We ran DFT (PBEsol) on Au on the Ni site (site 1 of 2) in Ni3CoSi8 [Cmmm, no. 65] (1 in 6) and found that its lattice parameter a is 7.654 angstrom, its lattice parameter b is 10.97 angstrom, its c is 3.825 angstrom, its average distance from the impurity site to the 8 nearest atoms is 2.491 angstrom and its relative change in volume per atom is 4.689 %.

When N substituting for C in TiNbAlC [P-6m2] (25% N) is calculated with DFT (r2SCAN), the lattice parameter a is 3.054 angstrom, the c is 13.88 angstrom, the average distance from the impurity site to the 6 nearest atoms is 2.138 angstrom and the relative change in volume per atom is -0.973 %.

We ran DFT (r2SCAN) on Ag2Sr [Imma, no. 74] and found that its lattice parameter a is 4.817 angstrom, its lattice parameter b is 7.714 angstrom and its c is 8.256 angstrom. When it is measured, a = 4.817, b = 7.71, c = 8.263 Å (diffraction, on the paper's own axes).

We ran PBE+D3(BJ) on P on the Se site (site 1 of 3) in PtHfSSe3 [P3m1, no. 156] (1 in 12) and found that its lattice parameter a is 3.685 angstrom, its c is 10.98 angstrom, its average distance from the impurity site to the 3 nearest atoms is 2.360 angstrom and its relative change in volume per atom is -2.051 %.

When In2SeS [R3m, no. 160] is calculated with PBE+D3(BJ), the lattice parameter a is 3.960 angstrom and the c is 24.51 angstrom.

We ran DFT (PBE) on Al substituting for Hg (site 2 of 3) in HgZnS2 [Cm] (16.7% Al) and found that its lattice parameter a is 13.39 angstrom, its lattice parameter b is 4.002 angstrom, its c is 11.44 angstrom, its average distance from the impurity site to the 4 nearest atoms is 2.298 angstrom and its relative change in volume per atom is -1.136 %.

We ran DFT (PBEsol) on Ca substituting for Sr in SrGa2 [P6/mmm] (1 in 8) and found that its lattice parameter a is 4.298 angstrom, its c is 4.696 angstrom, its average distance from the impurity site to the 12 nearest atoms is 3.393 angstrom and its relative change in volume per atom is -1.203 %.

We ran DFT (PBEsol) on ZrHfO4 [P2_1, no. 4] and found that its lattice parameter a is 5.098 angstrom, its lattice parameter b is 5.183 angstrom, its c is 5.268 angstrom, its ρ is 8.074 g cm⁻³, its average nearest-neighbor distance is 2.072 angstrom and its conventional unit cell angle β is 99.54 degrees.

When Ti2LiNaO4 [C2/m, no. 12] is calculated with DFT (PBEsol), the lattice parameter a is 10.60 angstrom, the lattice parameter b is 2.921 angstrom, the c is 5.074 angstrom, the ρ is 4.056 g cm⁻³, the average nearest-neighbor distance is 2.078 angstrom and the conventional unit cell angle β is 98.70 degrees.

When Zn on the Pt site (10-fold site) in PtIrGeSi [Pm, no. 6] (under -1.5% of biaxial strain in the (001) plane (on the ordered crystal's own axes), 25% Zn) is calculated with DFT (PBE), the lattice parameter a is 5.458 angstrom, the lattice parameter b is 3.585 angstrom, the c is 6.287 angstrom, the average distance from the impurity site to the 10 nearest atoms is 2.689 angstrom and the relative change in volume per atom is -0.307 %.

When Te substituting for P in MnP-type FeP [Pnma] (under +4.5% of biaxial strain in the (001) plane, 1 in 16) is calculated with DFT (PBEsol), the lattice parameter a is 5.328 angstrom, the lattice parameter b is 3.140 angstrom, the c is 5.617 angstrom, the average distance from the impurity site to the 6 nearest atoms is 2.460 angstrom and the relative change in volume per atom is 1.289 %.

When Pt2TaSc [Amm2, no. 38] is calculated with DFT (PBEsol), the lattice parameter a is 4.535 angstrom, the lattice parameter b is 2.892 angstrom, the c is 10.24 angstrom, the ρ is 15.24 g cm⁻³, the average nearest-neighbor distance is 2.678 angstrom and the minimum nearest-neighbour distance is 2.656 angstrom.